Simulation summary

Q: What does HSE06 give for CaPtSn2Si (space group I4mm)?
A: The c33 is 127.1 GPa, the c44 is 34.18 GPa, the polycrystalline Poisson's ratio ν (Hill average) is 0.330, the longitudinal wave velocity of the polycrystalline aggregate is 4.106 km/s, the polycrystalline shear wave velocity is 2.069 km/s and the Debye temperature (elastic) is 244.6 K.

Q: What does PBEsol give for full-Heusler TiNi2In?
A: The E_f is -0.4 eV atom⁻¹.
When it is measured, the formation enthalpy is -114 kJ/mol (by high-temperature direct reaction calorimetry).

Task: estimate the PBEsol result for Sn2PbSi (space group R3m) (remark: without LO-TO splitting).
Answer: top zone-centre optical mode 307 1/cm

Q: What does optB86b-vdW give for Ba2CuO2F (space group R-3m)?
A: The E_f is -2.6 eV atom⁻¹.

Task: estimate the vdW-DF-cx result for Au2Sn3In (space group P-6m2) (remark: doubtful: it includes the strain energy of another functional's geometry).
Answer: E_f -0.1 eV atom⁻¹

Q: What does PBEsol+D3(BJ) give for CaMgBiCl (space group R-3m)?
A: The orientationally averaged effective hole mass (harmonic average) is 0.303 m_e, the G_VRH is 22.79 GPa, the Young's modulus (Voigt–Reuss–Hill average) is 58.35 GPa, the c11 is 70.31 GPa and the c12 is 35.05 GPa.

Task: estimate the HSE06 result for MoCu2 (space group Fd-3m).
Answer: calculated electronic band gap 0.0 eV

Q: What does BLYP give for RbInI2 (space group C2/c) (remark: doubtful: it includes the strain energy of another functional's geometry)?
A: The E_f is -1.1 eV atom⁻¹.

Task: estimate the SOGGA result for HgZn4SSe4 (space group R3m).
Answer: mean atomic volume 23 Å^3/atom

Task: estimate the LDA result for KCN (space group Pmmn) (remark: without LO-TO splitting).
Answer: top zone-centre optical mode 2129 1/cm

Task: estimate the SevenNet-l3i5 (machine-learned potential) result for Rb5KO2Te (space group P4/mmm).
Answer: G_VRH 6.09 GPa, Young's modulus (Voigt–Reuss–Hill average) 16.01 GPa, c11 24.49 GPa, c12 6.59 GPa, c13 10.20 GPa and c33 26.27 GPa

Task: estimate the WC result for WTiAl10 (space group P312).
Answer: near-Fermi-level density of states (DOS, window half-width ≈ 0.4 eV) 0.511 states/eV per atom

Q: What does PET-OMat-S+D3(BJ) (machine-learned potential) give for GaSeCl (space group P21/m)?
A: The mean atomic volume is 26 Å^3/atom.

Task: estimate the PBEsol result for CdCu2ZnO4 (space group P-42m).
Answer: magnetic moment per atom 0.2 Bohr magnetons per atom

Q: What does OFR2 give for Sc4Se3O4 (space group Amm2)?
A: The orientationally averaged effective hole mass (harmonic average) is 0.092 m_e.

Task: estimate the WC result for Nb5Mo3 (space group P4/mmm).
Answer: near-Fermi-level density of states (DOS, window half-width ≈ 0.2 eV) 0.742 states/eV per atom